DFT results

We ran r2SCAN meta-GGA on monoclinic In6Mg5 in C2/m and found that its volume is 23.9 Å³/atom.
When trigonal AlCo2Ge2 in P-3m1 is calculated with r2SCAN+rVV10, the volume is 13.1 Å³/atom.
When hexagonal BiSn2Ir3 in P-62m is calculated with r2SCAN meta-GGA, the volume is 20.2 Å³/atom.
We ran r2SCAN meta-GGA on rhombohedral VSc2B4N in R-3m and found that its volume is 9.4 Å³/atom.
When Ca2ReC2 in Pnma is calculated with r2SCAN meta-GGA, the volume is 18.0 Å³/atom.
When monoclinic Sc6O5N in C2/m is calculated with r2SCAN meta-GGA, the volume is 11.1 Å³/atom.
When orthorhombic Cu3TaPo4 in Fmm2 is calculated with r2SCAN meta-GGA, the volume is 28.5 Å³/atom.
When trigonal Re2SiO6 in P-31m is calculated with r2SCAN meta-GGA, the volume is 9.2 Å³/atom.
We ran PBE0 on ilmenite-type LiTaO3 in R-3 and found that its volume is 11.2 Å³/atom. As measured, LiTaO3 (R3c) has a volume of 10.57 Å³/atom (293 K, diffraction).
We ran rev-vdW-DF2 on Nb2MoB2C2 in R-3m and found that its volume is 10.1 Å³/atom.
We ran r2SCAN meta-GGA on Sm2RhAg in Fm-3m and found that its volume is 22.9 Å³/atom.
When Cs3MoO4 in P-1 is calculated with r2SCAN+U, the volume is 22.7 Å³/atom.
We ran r2SCAN+U on monoclinic V6Ti4TlCsO24 in P21 and found that its volume is 15.5 Å³/atom.
We ran r2SCAN+rVV10 on trigonal SnMg2As2 in P-3m1 and found that its volume is 23.5 Å³/atom.
We ran r2SCAN+rVV10 on tetragonal Pb2TeSe in I41/amd and found that its volume is 31.6 Å³/atom.
We ran r2SCAN+U on TiGeVO6 in P42nm and found that its volume is 9.9 Å³/atom.